Within HSE06, CdZn7Se8 in F-43m is found to have an average volume per atom of 24 Å³ per atom.
Ba3As14 in R-3m was studied in r2SCAN+rVV10, where its average volume per atom equals 39 Å³ per atom. In the lab, Ba3As14 (P21/c) shows a volume of 27.58 Å³/atom (diffraction).
NaSb2F9 in P3c1 was studied in r2SCAN+rVV10, where its average volume per atom equals 16 Å³ per atom.
PbZr3N2 in P-6m2 was studied in r2SCAN, where its average volume per atom equals 16 Å³ per atom.
Within r2SCAN+rVV10, Mg6TiSe8 in Fm-3m is found to have an average volume per atom of 21 Å³ per atom.
Within r2SCAN+U, BiFeO3 in Pcca is found to have an average volume per atom of 14 Å³ per atom. Measurements on BiFeO3 (R3c) find a volume of 12.36 Å³/atom (296 K, diffraction).
Within r2SCAN+rVV10, TlGd4Al3Ta2O16 in P2_1/c is found to have an average volume per atom of 12 Å³ per atom.
Within r2SCAN, TiSb in P2_13 is found to have an average volume per atom of 20 Å³ per atom. In experiments on TiSb (P63/mmc), the volume is 22.91 Å³/atom (diffraction).
SrTa4C4 in I4/m was studied in PBEsol, where its average volume per atom equals 14 Å³ per atom.
TiNi5Pt5ZnAl8 in I-4m2 was studied in PBEsol, where its average volume per atom equals 13 Å³ per atom.
HfNbB4 in Cmcm was studied in r2SCAN, where its average volume per atom equals 10 Å³ per atom.
ScCo2NiB in P4/mmm was studied in r2SCAN, where its average volume per atom equals 12 Å³ per atom.
KLi2Ba2F7 in I4/mmm was studied in r2SCAN+rVV10, where its average volume per atom equals 14 Å³ per atom.
Within r2SCANh, Ga7Al8SbAs16 in R3m is found to have an average volume per atom of 23 Å³ per atom.
Within r2SCAN, Cs4Rb8Cu12SbO4(AsO4)7 in R3m is found to have an average volume per atom of 18 Å³ per atom.
Pd3Cu in P-3m1 was studied in r2SCAN, where its average volume per atom equals 14 Å³ per atom.
Y7As3Se6 in P-31m was studied in r2SCANh, where its average volume per atom equals 27 Å³ per atom.
Sc3V6C8 in P-31m was studied in r2SCAN, where its average volume per atom equals 11 Å³ per atom.
Within r2SCAN+rVV10, Zn26SnTe27 in P3m1 is found to have an average volume per atom of 29 Å³ per atom.
LiB4 in I-42m was studied in r2SCAN, where its average volume per atom equals 7 Å³ per atom.
Within r2SCAN+rVV10, NdAgCl4 in P4/nbm is found to have an average volume per atom of 25 Å³ per atom.
NaNb6Ge6Sb6 in P4/nmm was studied in r2SCAN+rVV10, where its average volume per atom equals 20 Å³ per atom.
Within r2SCAN, K6FeSi8 in P-1 is found to have an average volume per atom of 30 Å³ per atom.
Ba2Pb2As2O in R-3m was studied in vdW-DF3-opt2, where its average volume per atom equals 29 Å³ per atom.